DFT results

With DFT-PBE, we obtain for CsCl-type YCu a density of states within about 0.4 eV of the Fermi level of 0.725 states/eV per atom, a shear modulus (Hill average) of 34.74 GPa, a Young's modulus (Hill average) of 89.48 GPa, an elastic constant C11 of 113.1 GPa, an elastic constant C12 of 48.93 GPa and an elastic constant C44 of 36.61 GPa. Experimentally, YCu (Pm-3m) has a C11 of 113.4 GPa (300 K, experiment quoted from Morris et al. 2004), a C12 of 47.7 GPa and a C44 of 32.3 GPa (300 K, experiment quoted from Morris et al. 2004). With DFT-PBEsol, we obtain for an AuAg3(001) slab in Pmmn, orthorhombic (14.9 Å film) a work function of 4.80 eV.